Calculated properties

[r²SCAN] Mg14Ge5O24 (Pbam): calculated widest gap near the Fermi level = 4.445 eV, calculated gap between filled and empty levels = 4.445 eV
[PBEsol] monoclinic Pb₄Sn₄Se₂Te₅S (C2/m, #12): volume = 30 Å³/atom
[rev-vdW-DF2] TaW2Mo (F-43m), (110) surface, 11.2 Å film (remark: doubtful: it includes the strain energy of another functional's geometry): surface energy = 3.4 J/m2
[optB88-vdW] trigonal Sr₂CN₂F₂ (P3̄m1, #164): electron effective mass = 0.62 m_e
[PBEsol0] orthorhombic MgGeN2 (Pna21), W substituting for Mg, 1 in 8: calculated widest gap near the Fermi level = 2.682 eV, calculated gap between filled and empty levels = 1.209 eV, net spin moment of the cell = 2 μB [observed: MgGeN2 (Pna21): band gap 4.28 eV (film, optical transmittance)]
[HSE06] tetragonal Ga₂Al₃Sb₅ (I4̄m2, #119): calculated widest gap near the Fermi level = 1.446 eV, calculated gap between filled and empty levels = 1.446 eV
[optB88-vdW] triclinic Pd₃Nb₆S₁₆Br₂ (P1, #1), middle pair: density of states within about 0.4 eV of the Fermi level = 0.230 states/eV per atom
[PBEsol] hexagonal Mg₂FeGa₃ (P6₃/mmc, #194), neutral Ga on the Fe site, supercell size: 36 atoms, reference: pure elements: formation energy = 0.1 eV
[r²SCAN] V6MnIn (Pm-3): density of states within about 0.4 eV of the Fermi level = 0.942 states/eV per atom
[r²SCAN] cubic potassium hexachloromanganate(IV) (Fm3̄m, #225), F at the Cl position, site fraction 1/24: net spin moment of the cell = 12 μB
[r²SCAN+rVV10] tetragonal TiWRu₃Co₃ (P4mm, #99), neutral Ti vacancy, supercell size: 32 atoms, reference: pure elements: formation energy = 4.4 eV
[rVV10] Bi2Sb4Se4Te5 (P1), neutral Se-on-Sb antisite (site 2 of 4), 30-atom cell, from the pure elements: formation energy = 1.2 eV
[r²SCAN+D3(BJ)] hexagonal MoSTe (P6₃mc, #186), N at the S position, site fraction 1/8: substitution energy = 1.9 eV
[r²SCAN+SOC] V2MoPd (P4/mmm), (110) surface, 6.5 Å film: work function = 4.6 eV
[vdW-DF2] Ga7P4As2Sb (Cm), neutral Ga vacancy (site 7 of 7), 42-atom cell (remark: doubtful): net spin moment of the cell = 1.005 μB
[PBEsol] rhombohedral Nb₄W₃ (R3̄m, #166), (0001) surface, 13.0 Å slab: density of states within about 0.2 eV of the Fermi level = 0.790 states/eV per atom
[SevenNet-l3i5 (machine-learned potential)] MgBe2Zn2S5 (R3m): formation energy = -1.0 eV/atom
[r²SCAN] rhombohedral BaCu (R3̄m, #166), La at the Ba position, site fraction 1/14: lattice constant a = 4.435 Å, lattice constant c = 24.85 Å, mean distance from the doped site to its 6 nearest neighbours = 3.025 Å, change in volume per atom = -1.604 %
[r²SCAN] tetragonal FeCoPd₂ (I4/mmm, #139), (100) surface, 7.5 Å slab: calculated band gap = 0.0 eV
[DD-r²SCANH] cubic Rb₂AgCoCl₆ (Fm3̄m, #225), S at the Cl position, site fraction 1/24: net spin moment of the cell = 7 μB, largest spin moment on one atom = 2.422 μB
[vdW-DF2] orthorhombic Zr₄Ni₃PdBi₄ (Fmm2, #42) (remark: doubtful: it includes the strain energy of another functional's geometry): energy of mixing from ZrNiBi and ZrPdBi in the Pmma structure = 12.95 meV/atom
[MACE-MPA-0 (machine-learned potential)] monoclinic Sn₂GeSi₁₁ (Cm, #8), In at the Sn position (site 1 of 2), site fraction 1/6: substitution energy = 0.4 eV
[LDA] YbCr2Si2 (I4/mmm), (100) surface, 7.4 Å film (remark: doubtful; 4f moments left out): magnetic moment = 0.1 μB/atom
[rVV10] tetragonal TiCoAgAl (P4mm, #99), (110) surface, 16.1 Å slab: work function = 4.4 eV